First-principles data

formula	space group	case	theory	volume [Å³/atom]	experiment
Ti3AlC	Pm-3m	-	PET-MAD-S 1.6 (machine-learned potential)	14.5	-
rutile GeO2	P42/mnm	+1% biaxial strain in the (001) plane	optB86b-vdW	9.7	unstrained GeO2 (P42/mnm): volume = 9.20 Å³/atom (diffraction)
LuAuGe	P63mc	at 4 GPa	RPBE	20.3	LuAuGe (P63mc) at ambient pressure: volume = 19.68 Å³/atom (diffraction)
gallium nitride	-	at 3 GPa	AM05	11.2	GaN (P63mc) at ambient pressure: volume = 11.52 Å³/atom (diffraction)